## ordered Cd0.25Zn0.75O (Pmm2, no. 25)
DFT-HSE06 results
calculated direct band gap: 1.855 eV
experimental value: Cd0.25Zn0.75O (alloy, P63mc): band gap = 2.46 eV (film, near-band-edge luminescence)

## SrPdF6 (Fm-3m, no. 225), in the unit cell of CaPdF6
DFT-r2SCAN results
calculated direct band gap: 2.813 eV

## HfSSe (Pmn2_1, no. 31)
HSE06+D3(BJ) results
calculated direct band gap: 1.584 eV

## ZnGa4P4S (R3m, no. 160)
HSE12 results
calculated direct band gap: 2.689 eV

## ordered In0.5Ga0.5P0.5As0.5 (P3m1, no. 156), +1.6% biaxial strain in (10-10), no Poisson relaxation
DFT-r2SCAN results
calculated direct band gap: 0.214 eV

## Cu3N (Pm-3m)
DFT-r2SCAN results
calculated direct band gap: 0.811 eV
experimental value: Cu3N (cubic anti-ReO3, Pm-3m): smallest direct gap = 1.68 eV (film, 300 K, FTIR transmission and reflection)

## Li3N (Pm-3m, no. 221), -1% uniaxial deformation along [001]
DD-r2SCANH results
calculated direct band gap: 3.163 eV

## ordered Cd0.25Zn0.75Se0.5Te0.5 (Pm, no. 6), -3.6% biaxial strain in (010), no Poisson relaxation
DFT-HSE06 results
calculated direct band gap: 1.638 eV
half-trace of the in-plane stress tensor (compression negative): -5.030 GPa

## CsCa4P2As (P4/mmm, no. 123)
DFT-r2SCAN results
calculated direct band gap: 1.165 eV

## scheelite-type ZrSiO4, under 10 GPa
DD-RSH-CAM results
calculated direct band gap: 7.808 eV

## MoSnO4 (P213), +3% biaxial strain in the (001) plane
DD-RSH-CAM results
calculated direct band gap: 4.949 eV

## LuIn3GaN5 (R3m)
AM05 results
calculated direct band gap: 0.330 eV

## ordered Mg0.4Cd0.2Hg0.2Zn0.2Se (Cm, no. 8)
DFT-HSE06 results
calculated direct band gap: 1.946 eV

## Sc2Se2Te (Immm)
DFT-HSE06 results
calculated direct band gap: 2.118 eV

## Sr2CaO3 (P-3m1, no. 164), ε_biax = -0.5% in the (0001) plane
DFT-PBEsol results
calculated direct band gap: 3.370 eV

## BaScAuTe3 (Cmcm, no. 63)
DFT-r2SCAN results
calculated direct band gap: 0.703 eV